First-principles data

SCAN predicts that O7SSi2Zr2 (Cm) has a hole mass (harmonic mean over directions) of 1.572 m_e.
DFT-r2SCAN predicts that the (11-20) surface of PbS (P63mc) (8.2 Å film) has an electron affinity of 3.3 eV. Experimentally, PbS (Fm-3m) has an electron affinity of 4.6 eV (300 K).
r2SCAN+rVV10 predicts that a sheet of C (R-3m) (1 layer) (remark: doubtful) has a work function of 4.3 eV. Experimentally, C (graphene) has a work function of 4.5 eV (monolayer, pristine, undoped).
DFT (LDA) gives a substitutional lead impurity at the scandium site (Pb_Sc) in GaO4ScZn (R3m) (1 of 4 replaced) (remark: doubtful) a net spin moment of the cell of 0.123 μB and a largest spin moment on one atom of 0.030 μB.
DFT-PBE gives a substitutional zinc impurity at the lithium site (Zn_Li) in lithium iron arsenide (P4/nmm) (25% Zn-doped) a lattice constant a of 3.841 Å, a lattice constant c of 5.865 Å, a mean distance from the doped site to its 9 nearest neighbours of 2.719 Å and a change in volume per atom of -1.043 %.
MEAM (force field) predicts that c-elemental silicon has a volume of 20 Å³/atom. As measured, it has a volume of 20.02 Å³/atom (300 K, diffraction).
PBEsol+D3 gives MgZnSi2N4 (Pc) (remark: doubtful: it includes the strain energy of another functional's geometry) an energy of mixing from ZnSiN2 and MgSiN2 in the Pna21 structure of -2.833 meV/atom.
DFT-r2SCAN gives Pb substituting for Pt in Mo6IrPt (Pm-3) (1 in 4) a substitution energy of 2.2 eV.